{"formula": "PbBr2", "sg": "#186", "case": "two-dimensional structure, number of layers: 1", "measured": "bulk PbBr2 (Pnma): band gap 4.1 eV (8 K, two-photon excitation spectroscopy)", "xc": "HSE03", "calculated E_g^dir [eV]": 3.875}
{"formula": "Co9Rh2Ir", "sg": "#189", "xc": "PBE", "heat of formation [eV atom⁻¹]": 0.05}
{"formula": "Bi4AsSe4Br", "sg": "C2/m", "xc": "PBEsol+D3(BJ)", "heat of formation [eV atom⁻¹]": -0.36}
{"formula": "AlBNSb", "sg": "#160", "case": "neutral missing Sb atom, supercell size: 28 atoms, reference: pure elements", "xc": "r2SCAN+rVV10", "remark": "doubtful: it includes the strain energy of another functional's geometry", "ΔE_f [eV]": 1.09}
{"formula": "Pb4SnS4Te", "sg": "Cm", "case": "neutral Pb vacancy (site 1 of 4), 30-atom cell, from the pure elements", "xc": "PBEsol", "ΔE_f [eV]": 1.58}
{"formula": "Zr3WRu2Si3", "sg": "Amm2", "xc": "WC", "average DOS within approximately ±0.4 eV of the Fermi level [states/eV per atom]": 0.408}
{"formula": "Ti2ZrN3(110) surface", "sg": "#139", "case": "4.4 Å thick", "xc": "PBE", "calculated E_gap [eV]": 0.00}
{"formula": "In3ScO6", "sg": "#146", "case": "Cd replacing In (site 3 of 3), 1 out of 12", "xc": "LDA", "net spin magnetisation per cell [μB]": 0.999, "largest local magnetic moment (spin contribution) [μB]": 0.101}
{"formula": "Zn2SeTe", "sg": "P3m1", "xc": "PET-OMAD-S (machine-learned potential)", "average volume per atom [Å^3/atom]": 25.2}
{"formula": "SnHfS4(110) surface", "sg": "#88", "case": "6.6 Å thick", "xc": "SevenNet-l3i5 (machine-learned potential)", "surface energy γ [J/m^2]": 0.39}
{"formula": "ordered Sc0.5In0.5N", "sg": "#166", "case": "neutral In on the Sc site, in-plane biaxial strain of +1.6%, (0001) orientation (pseudocubic {111}), 28-atom simulation cell, elemental phases as reference", "xc": "PBEsol", "ΔE_f [eV]": 4.50}
{"formula": "laitakarite (Bi4Se3)", "case": "neutral missing Bi atom (next to 6 Se), 28-atom supercell", "xc": "PBE+D3", "remark": "doubtful: the moment doesn't fit the electron count, so bands are partly filled on this k-mesh", "net spin magnetisation per cell [μB]": 0.615, "largest local magnetic moment (spin contribution) [μB]": 0.090}
{"formula": "ordered Sn0.125Ge0.875", "sg": "#25", "case": "Sb replacing Sn, 1 out of 4", "xc": "MACE-MPA-0 (machine-learned potential)", "ΔE_sub [eV]": 0.24}
{"formula": "Cd2SSe", "sg": "R3m", "case": "(11-20) surface, 8.6 Å film", "xc": "PBEsol", "electron affinity [eV]": 4.35}
{"formula": "SnCdSrH2(11-20) surface", "sg": "#156", "case": "9.5 Å thick", "xc": "HSE06", "calculated E_g^dir [eV]": 1.148}
{"formula": "ordered Hf0.5Ti0.5O2(110) surface", "sg": "#109", "case": "4.7 Å thick", "xc": "SCAN", "ionization potential [eV]": 8.22}
{"formula": "ordered Mg0.5Cd0.5S", "sg": "#156", "xc": "r2SCAN", "unit cell dimension a [angstrom]": 4.093, "unit-cell parameter c [angstrom]": 6.627, "crystallographic density D_x [g/cm³]": 3.469, "nearest-neighbor distance averaged over all atoms [angstrom]": 2.477, "shortest interatomic distance [angstrom]": 2.454}
{"formula": "anatase HfO2", "sg": "I41/amd", "case": "(100) surface, 4.0 Å film", "xc": "HSE06@PBE", "ionization potential [eV]": 8.31}
{"formula": "Ga5AlN3P3", "sg": "P3m1", "case": "C substituting for N (next to 3 Al and 1 Ga), 1 in 9", "xc": "r2SCAN", "calculated energy separation between the highest filled and lowest empty states [eV]": 0.000}
{"formula": "WNbGe2Si2(010) surface", "sg": "#38", "case": "7.0 Å thick", "xc": "PBEsol", "calculated E_gap [eV]": 0.00}
{"formula": "TiTaSi2(100) surface", "sg": "#65", "case": "10.7 Å thick", "xc": "PBE", "nearest-neighbor distance averaged over all atoms [angstrom]": 2.580, "geometric slab thickness excluding atomic radii [angstrom]": 9.049, "shortest interatomic distance [angstrom]": 2.534}
{"formula": "WGeSi(110) surface", "sg": "#107", "case": "11.5 Å thick", "xc": "PBEsol", "surface energy γ [J/m^2]": 2.26}
{"formula": "CdO", "sg": "Fm-3m", "xc": "PBEsol+D3(BJ)", "average DOS within approximately ±0.4 eV of the Fermi level [states/eV per atom]": 0.299}
{"formula": "AlIn2Sc3N6", "sg": "#99", "case": "neutral missing Sc atom (site 2 of 3), 48-atom supercell", "xc": "r2SCAN", "calculated energy separation between the highest filled and lowest empty states [eV]": 0.000}